Simulation summary

crystal & symmetry & theory & remark & result & measured \\
\hline
ScRe5Sn2C2 & I4/mmm, No. 139 & PET-OMat-S (machine-learned potential) & - & VRH shear modulus G 70.77 GPa; Hill-averaged Young's modulus 192.5 GPa; elastic constant C11 355.8 GPa; elastic constant C12 245.3 GPa; elastic constant C13 128.2 GPa; elastic constant C33 364.1 GPa & - \\
Hf2VCN2 & Immm, No. 71 & PET-MAD-S 1.6 (machine-learned potential) & - & VRH shear modulus G 138.7 GPa; Hill-averaged Young's modulus 349.6 GPa; Hill-averaged Poisson ratio 0.260; aggregate compressional wave velocity V_P 6.159 km s⁻¹; transverse elastic wave velocity in the polycrystal 3.508 km s⁻¹; Debye temperature from elastic constants 522.0 K & - \\
LiRhSc2 & Fm-3m, No. 225 & PET-OMAD-S (machine-learned potential) & - & VRH shear modulus G 27.05 GPa; Hill-averaged Young's modulus 73.63 GPa; elastic constant C11 134.2 GPa; elastic constant C12 65.46 GPa; elastic constant C44 23.03 GPa; Hill-averaged Poisson ratio 0.361 & - \\
Li3BaGaTe4 & P-43m, No. 215 & GGA-PBEsol & - & VRH shear modulus G 2.39 GPa; Hill-averaged Young's modulus 6.99 GPa; elastic constant C11 44.30 GPa; elastic constant C12 23.89 GPa; elastic constant C44 0.31 GPa & - \\
ScSbO4 & I41/amd & DFT-LDA & - & VRH shear modulus G 41.02 GPa; Hill-averaged Young's modulus 113.4 GPa; elastic constant C11 249.8 GPa; elastic constant C12 88.61 GPa; elastic constant C13 113.7 GPa & - \\
Si5CGe4 & Imm2, No. 44 & DFT-LDA & doubtful & VRH shear modulus G 71.09 GPa; Hill-averaged Young's modulus 172.0 GPa; Hill-averaged Poisson ratio 0.210; estimated Vickers hardness (empirical correlation) 10.73 GPa; aggregate compressional wave velocity V_P 6.880 km s⁻¹; transverse elastic wave velocity in the polycrystal 4.169 km s⁻¹ & - \\
rutile SnO2 & - & rigid-ion Morse (force field) & - & VRH shear modulus G 116.7 GPa; Hill-averaged Young's modulus 296.1 GPa; elastic constant C11 302.0 GPa; elastic constant C12 187.9 GPa; elastic constant C13 131.3 GPa; elastic constant C33 421.5 GPa & shear modulus 101.7 GPa, Young's modulus 230 GPa (typical, dense ceramic), C11 261.7 GPa (single crystal), C12 177.2 GPa (single crystal), C13 156 GPa (single crystal, ultrasonic pulse superposition), C33 449 GPa (single crystal, ultrasonic pulse superposition) \\
scheelite-type CeAsO4 & - & MACE-MPA-0 (machine-learned potential) & - & VRH shear modulus G 43.63 GPa; Hill-averaged Young's modulus 116.6 GPa; elastic constant C11 191.4 GPa; elastic constant C12 102.7 GPa; elastic constant C13 85.45 GPa; elastic constant C33 151.1 GPa & - \\
HfZrTi2N4 & Cmmm, No. 65 & PET-OMAD-S (machine-learned potential) & - & VRH shear modulus G 151.4 GPa; Hill-averaged Young's modulus 381.6 GPa; Hill-averaged Poisson ratio 0.260; aggregate compressional wave velocity V_P 7.501 km s⁻¹; transverse elastic wave velocity in the polycrystal 4.273 km s⁻¹; Debye temperature from elastic constants 644.8 K & - \\
RhCoPd2 & C2/m, No. 12 & SevenNet-l3i5 (machine-learned potential) & - & VRH shear modulus G 66.61 GPa; Hill-averaged Young's modulus 179.5 GPa; Hill-averaged Poisson ratio 0.348; aggregate compressional wave velocity V_P 5.122 km s⁻¹; transverse elastic wave velocity in the polycrystal 2.475 km s⁻¹; Debye temperature from elastic constants 341.2 K & - \\
In4P3As & I-42m, No. 121 & GFN1-xTB (tight binding) & - & VRH shear modulus G 22.07 GPa; Hill-averaged Young's modulus 59.33 GPa; elastic constant C11 83.48 GPa; elastic constant C12 53.54 GPa; elastic constant C13 53.58 GPa; elastic constant C33 83.27 GPa & - \\
Al4TeSe2S & P3m1, No. 156 & SevenNet-l3i5+D3(BJ) (machine-learned potential) & - & VRH shear modulus G 11.51 GPa; Hill-averaged Young's modulus 29.56 GPa; elastic constant C11 68.94 GPa; elastic constant C12 23.31 GPa; elastic constant C13 7.26 GPa; elastic constant C33 24.64 GPa & - \\
TiNbSiGe & Pmmm, No. 47 & PET-OMat-S (machine-learned potential) & - & VRH shear modulus G 52.39 GPa; Hill-averaged Young's modulus 139.5 GPa & - \\
antifluorite Mg2Sn & Fm-3m & r2SCAN+rVV10 & - & VRH shear modulus G 35.55 GPa; Hill-averaged Young's modulus 85.32 GPa; elastic constant C11 87.94 GPa; elastic constant C12 27.08 GPa; elastic constant C44 39.45 GPa; Hill-averaged Poisson ratio 0.200 & shear modulus 34.2 GPa (single crystal, isotropic average of measured single-crystal elastic constants), C11 82 GPa, C12 20.8 GPa (300 K), C44 36.6 GPa \\
CuPt-ordered Ga2PAs & - & PET-OMat-S+D3(BJ) (machine-learned potential) & - & VRH shear modulus G 44.12 GPa; Hill-averaged Young's modulus 110.5 GPa; elastic constant C11 141.4 GPa; elastic constant C12 46.22 GPa; elastic constant C13 36.05 GPa; elastic constant C33 151.3 GPa & - \\
MgHgS2 & P-4m2 & MACE-MPA-0 (machine-learned potential) & - & VRH shear modulus G 17.23 GPa; Hill-averaged Young's modulus 46.52 GPa; elastic constant C11 83.12 GPa; elastic constant C12 26.49 GPa; elastic constant C13 45.08 GPa; elastic constant C33 64.52 GPa & - \\